We ran DD-RSH-CAM on RhC₆N₆H₃ (P3̄1m) and found that its calculated band gap is 9.88 eV.
We ran r²SCAN on HgMg₂Sc (I4/mmm) and found that its density of states within about 0.2 eV of the Fermi level is 0.368 states/eV per atom.
We ran HSE06 on VMoCl6 (R-3) and found that its net moment is 0.62 μB per atom.
When CH4N2S (P21212) (at 0.5 GPa) is calculated with HSE06+D3, the mean electron mass is 1.12 electron masses.
When CsCl-type CuZr (+1.5% [111] uniaxial strain) is calculated with PBEsol, the calculated band gap is 0.00 eV.
We ran HSE06 on Co₂FeGa₃ (P4/mmm) (remark: doubtful: the cell isn't fully relaxed) and found that its energy of formation is -0.08 eV per atom.
We ran HSEsol on Cs2NiF4 (I4/mmm) and found that its calculated band gap is 5.85 eV.
We ran LDA on C₁₄H₁₀P₄ (P1̄) and found that its calculated band gap is 2.03 eV.
We ran LDA on a two-dimensional structure of Br₂CoCrS₂ (uniaxial Δa/a0 = -1%, with a the shortest lattice vector) and found that its net moment is 0.50 μB per atom.
When Li₂MgS₄Si (Aem2) is calculated with B3LYP (remark: doubtful: it includes the strain energy of another functional's geometry), the energy relative to the I-42m order is 157.4 meV/atom.
We ran r²SCAN on AlGa₂P₃ (F222) and found that its density of states within about 0.2 eV of the Fermi level is 0.307 states/eV per atom.
When Ba2BiTaO6 (Pmm2) (-3% uniaxial strain along [010], other dimensions held) is calculated with rSCAN (remark: doubtful), the hole mass (harmonic mean over directions) is 1.089 m_e.
When MnCo2Al3 (P4/mmm) is calculated with HSE06 (remark: doubtful: the cell isn't fully relaxed), the volume is 12.4 Å³ per atom.
When HgSe₇TeZn₇ (P3m1) is calculated with PET-OMat-S (machine-learned potential) (remark: without LO-TO splitting), the top optical phonon is 223 cm⁻¹.
When C₄H₁₀N₄O₂ (P2₁/c) (shear strain of +3.6% between the [010] and [001] directions) is calculated with r2SCAN+rVV10, the calculated smallest direct gap is 4.751 eV.
As measured, CaZrO3 (Pnma) has a formation enthalpy of -1776 kJ/mol (powder, 298.15 K, hydrofluoric acid solution calorimetry). We ran LDA on CaZrO₃ (calcium zirconate) (R3̄c) (remark: doubtful: it includes the strain energy of another functional's geometry) and found that its energy of formation is -3.73 eV per atom.
When SrCaMgAl7 (P-4m2) (at 4 GPa) is calculated with PBEsol, the density of states within about 0.4 eV of the Fermi level is 0.270 states/eV per atom.
Measurements on SiO2 (P42/mnm) find an optical gap of 8.75 eV (single crystal, 290 K, optical absorption threshold). When high quartz (silica) is calculated with GW (G₀W₀@HSE06), the calculated smallest direct gap is 9.551 eV.
We ran rev-vdW-DF2 on ordered Bi₂Se₁.₅Te₁.₅ (R3m) (+2.4% strain along [112̄0], no Poisson relaxation) (remark: doubtful: the gap is so narrow that the bands may be crossed or inverted) and found that its calculated band gap is 0.12 eV.
When Ag₆Ni (I4/mmm) is calculated with LDA (remark: doubtful: it includes the strain energy of another functional's geometry), the energy of formation is 0.13 eV per atom.
We ran SevenNet-l3i5 (machine-learned potential) on MoRh₂Ta (P4/mmm) (at 7.5 GPa) and found that its volume is 15.1 Å³ per atom.
We ran LDA on Rh2AlInO8 (P-1) (remark: doubtful: it includes the strain energy of another functional's geometry) and found that its energy of formation is -1.64 eV per atom.
We ran r2SCAN+D3(BJ) on C₃H₆N₈ (P1̄) (at 1 GPa) (remark: doubtful: two programs disagree under rVV10) and found that its lattice constant b is 6.876 Å and its lattice constant c is 7.828 Å.
We ran SG4 on C₆H₁₄N₄O₆ (P2₁/c) ((100)-plane biaxial strain: +3%) and found that its calculated smallest direct gap is 3.163 eV.